When hexagonal TaRu3 (space group P63/mmc, hexagonal) is calculated with DFT (PBE), the theoretical density is 13.57 g/cm3, the mean distance to the closest neighbouring atom is 2.720 Å, the lattice parameter along the a axis is 5.588 Å, the c-axis lattice parameter is 4.382 Å and the shortest Ru–X distance (X any atom) is 2.719 Å. When orthorhombic Ni6InBi (space group Pmm2, orthorhombic) is calculated with DFT (PBE), the theoretical density is 10.33 g/cm3, the mean distance to the closest neighbouring atom is 2.562 Å, the lattice parameter along the a axis is 4.291 Å, the b is 5.386 Å, the c-axis lattice parameter is 4.700 Å and the average In-site bond length (12 nearest neighbors) is 2.692 Å. We ran DFT (PBE) on Sc2AlGaN4 (space group P-1) (P-1 order with 60% unlike pairs) and found that its theoretical density is 4.831 g/cm3, its mean distance to the closest neighbouring atom is 2.117 Å, its lattice parameter along the a axis is 5.338 Å, its b is 6.170 Å and its c-axis lattice parameter is 6.181 Å. We ran DFT (PBE) on tetragonal Sr2MnPtO6 (space group P4/mmm, tetragonal) and found that its theoretical density is 7.027 g/cm3, its mean distance to the closest neighbouring atom is 2.105 Å, its lattice parameter along the a axis is 3.967 Å, its c-axis lattice parameter is 7.827 Å and its average Mn-site bond length (6 nearest neighbors) is 1.955 Å. We ran r2SCAN meta-GGA on hexagonal InBC (space group P-6m2, hexagonal) and found that its theoretical density is 6.191 g/cm3, its mean distance to the closest neighbouring atom is 2.038 Å, its lattice parameter along the a axis is 2.838 Å, its c-axis lattice parameter is 5.294 Å and its average In-site bond length (18 nearest neighbors) is 3.021 Å. We ran DFT (PBEsol) on tetragonal MgHg4Se2Te3 (space group I-4m2, tetragonal) and found that its theoretical density is 7.166 g/cm3, its mean distance to the closest neighbouring atom is 2.722 Å, its lattice parameter along the a axis is 4.513 Å, its c-axis lattice parameter is 31.12 Å and its average Hg-site bond length (4 nearest neighbors) is 2.781 Å. In the lab, Ge2As2Te5 (trigonal, P-3m1) shows a density of 6.3 g/cm³ (X-ray density). When trigonal Ge2As2Te5 (space group P-3m1, trigonal) (ordered, space group P-3m1, 0% unlike pairs) is calculated with rev-vdW-DF2, the theoretical density is 6.344 g/cm3, the mean distance to the closest neighbouring atom is 2.909 Å, the lattice parameter along the a axis is 4.185 Å and the c-axis lattice parameter is 32.21 Å. When hexagonal InAu2Sb (space group P-6m2, hexagonal) is calculated with DFT (PBE), the theoretical density is 11.06 g/cm3, the mean distance to the closest neighbouring atom is 2.854 Å, the lattice parameter along the a axis is 4.403 Å, the c-axis lattice parameter is 5.639 Å and the average Au-site bond length (8 nearest neighbors) is 2.885 Å. We ran r2SCAN meta-GGA on Sn3GePb3 (space group Cm) and found that its theoretical density is 6.908 g/cm3, its mean distance to the closest neighbouring atom is 2.805 Å, its lattice parameter along the a axis is 15.51 Å, its b is 4.656 Å, its c-axis lattice parameter is 14.07 Å and its conventional unit-cell parameter β is 96.05 °. In experiments on FePS3 (C2/m), the density is 3.1 g/cm³ (X-ray density, X-ray diffraction) and a = 5.939, b = 10.296, c = 6.716 Å (monoclinic layered, powder XRD, on the paper's own axes). We ran rev-vdW-DF2 on FePS3 (space group C2/m) (remark: not the ground state) and found that its theoretical density is 3.233 g/cm3, its mean distance to the closest neighbouring atom is 2.120 Å, its lattice parameter along the a axis is 5.855 Å, its b is 10.30 Å, its c-axis lattice parameter is 6.532 Å and its conventional unit-cell parameter β is 107.3 °. When PtIrNiAl (space group R3m) is calculated with DFT (PBE), the theoretical density is 14.01 g/cm3, the mean distance to the closest neighbouring atom is 2.486 Å, the lattice parameter along the a axis is 4.318 Å, the c-axis lattice parameter is 20.82 Å and the average distance from the Pt site to its first coordination shell is 2.802 Å. When YScIn2O6 (space group R3) is calculated with DFT (PBEsol), the theoretical density is 5.941 g/cm3, the mean distance to the closest neighbouring atom is 2.112 Å, the lattice parameter along the a axis is 5.505 Å, the c-axis lattice parameter is 14.68 Å and the average In-site bond length (6 nearest neighbors) is 2.203 Å. Experiment gives NbAs (tetragonal, I41md) a density of 7.93 g/cm³. When hexagonal NbAs (niobium monoarsenide) (space group P-6m2, hexagonal) is calculated with DFT (PBEsol), the theoretical density is 8.135 g/cm3, the mean distance to the closest neighbouring atom is 2.608 Å, the lattice parameter along the a axis is 3.381 Å, the c-axis lattice parameter is 3.460 Å and the average As-site bond length (6 nearest neighbors) is 2.608 Å. When LaTiAl2O6 (space group P-3m1) is calculated with DFT (PBE), the theoretical density is 4.716 g/cm3, the mean distance to the closest neighbouring atom is 1.940 Å, the lattice parameter along the a axis is 3.448 Å, the c-axis lattice parameter is 11.52 Å and the average Ti-site bond length (6 nearest neighbors) is 2.165 Å. When tetragonal Ca2BiVO6 (space group I4/m, tetragonal) is calculated with DFT (PBE), the theoretical density is 5.423 g/cm3, the mean distance to the closest neighbouring atom is 2.047 Å, the lattice parameter along the a axis is 5.681 Å, the c-axis lattice parameter is 8.274 Å and the average Bi-site bond length (6 nearest neighbors) is 2.304 Å. We ran DFT-LDA on rhombohedral MgSnN2 (magnesium tin nitride) (space group R3m, rhombohedral) and found that its theoretical density is 5.194 g/cm3, its mean distance to the closest neighbouring atom is 2.029 Å, its lattice parameter along the a axis is 3.374 Å, its c-axis lattice parameter is 16.64 Å and its average Sn-site bond length (4 nearest neighbors) is 2.082 Å.